According to BLYP, antifluorite Mg2C (+1.5% biaxial strain in the (001) plane) has a calculated E_gap of 0.99 eV.
At the DFT-HSE06 level, Ti5Ta [P-62m] (remark: doubtful: the cell is unstable against strain in DFT) shows a Hill shear modulus of 40.47 GPa, a VRH-averaged elastic modulus E of 110.6 GPa, a stiffness matrix element C11 of 186.9 GPa, a stiffness matrix element C12 of 142.9 GPa, a stiffness matrix element C13 of 79.03 GPa and a stiffness matrix element C33 of 266.2 GPa.
In the lab, Li2O (fluorite type, Fm-3m) shows a formation enthalpy of -142.4 kcal/mol (298 K). According to DFT-r2SCAN, anticotunnite Li2O has a formation energy per atom of -1.96 eV atom⁻¹.
According to DFT-r2SCAN, YAl3O6 [R3, no. 146] (+2.25% uniaxial strain along [0001]) has a wavenumber of the lowest-lying optical phonon at the Brillouin zone centre (negative if imaginary) of 168.7 cm⁻¹, a ⟨ε_∞⟩ of 3.470, a directionally averaged long-wavelength refractive index of 1.863 and a n_e − n_o of -0.027.
At the MACE-MPA-0 (machine-learned potential) level, C49 HfGe2 (-3% biaxial strain in the (010) plane) shows a wavenumber of the lowest-lying optical phonon at the Brillouin zone centre (negative if imaginary) of 75.86 cm⁻¹.
According to HSEsol, Co2GaGe [Fm-3m, no. 225] (+4.5% biaxial strain in the (001) plane) has a calculated E_gap of 0.00 eV.
In the lab, Bi2Se2Te (alloy, R-3m) shows a band gap of 0.25 eV (ARPES at 10-80 K). According to rev-vdW-DF2, tetradymite-type Bi2Se2Te has a calculated E_gap of 0.54 eV.
At the TASK level, AsFCl2 [Cm, no. 8] (at 4.5 GPa) shows a calculated E_gap of 3.70 eV.
At the AK13 level, Rb2SrMgSb2 [P-4m2, no. 115] shows a ⟨ε_∞⟩ of 5.266 and a directionally averaged long-wavelength refractive index of 2.295.
At the PBEsol+D3(BJ) level, CsLiHgF6 [P312, no. 149] shows a V/N of 17.9 A^3/atom.
At the SCAN level, ScNiAs [F-43m, no. 216] (on the lattice of ScPdAs) shows a maximum spin magnetic moment on a single atom of 0.000 Bohr magnetons.
At the PET-OMAD-S (machine-learned potential) level, Hf2Nb2CN3 [Pmmm] (remark: without LO-TO splitting) shows an ω_max(Γ) of 650 cm⁻¹.
According to PET-OMat-S (machine-learned potential), CdHg2SeTe2 [P3m1, no. 156] (remark: without LO-TO splitting) has an ω_max(Γ) of 153 cm⁻¹.
At the DFT (LDA) level, Ag3ZnAl6 [P-3m1, no. 164] shows a calculated E_gap of 0.00 eV.
According to DFT-HSE06, ordered LiSr0.5Ca0.5Bi [P-3m1, no. 164] (on the lattice of Li2SrCaSb2) has a calculated E_gap of 0.84 eV.
At the DFT-PBEsol level, Rh2Ni3 [Immm, no. 71] (remark: without LO-TO splitting) shows an ω_max(Γ) of 261 cm⁻¹.